Computed values

[Stillinger-Weber (force field)] Cd2HgS2Te in Imm2, +1.5% biaxial strain in the (010) plane (remark: without LO-TO splitting): highest zone-center phonon = 356 cm⁻¹
[r²SCAN] CsICl₂ (cesium dichloroiodate) in P6₃/mmc (remark: without LO-TO splitting): highest zone-center phonon = 276 cm⁻¹
[PET-OMat-S (machine-learned potential)] MgZnGe₂As₄ in Pc (remark: without LO-TO splitting): highest zone-center phonon = 292 cm⁻¹
[HSE06] HgMg₃Se₃Te in P3m1 (remark: without LO-TO splitting): highest zone-center phonon = 293 cm⁻¹
[HSE06] chalcopyrite silver gallium disulfide (remark: without LO-TO splitting): highest zone-center phonon = 361 cm⁻¹; vs expt.: highest zone-centre phonon = 368 cm⁻¹ (a transverse E mode)
[PBEsol] NaLuPo₂ in R3̄m, under uniaxial strain of +1.6% in the [112̄0] direction (remark: without LO-TO splitting): highest zone-center phonon = 146 cm⁻¹
[MACE-MPA-0+D3(BJ) (machine-learned potential)] β-oxalic acid (C₂H₂O₄), under 3 GPa pressure (remark: doubtful: it relaxed to a cell whose proportions differ from the given one's by over 8%; without LO-TO splitting): highest zone-center phonon = 2389 cm⁻¹
[SevenNet-0 (machine-learned potential)] TiTaSb in I4/mmm, +1.8% [001]/[110] shear strain (remark: without LO-TO splitting): highest zone-center phonon = 191 cm⁻¹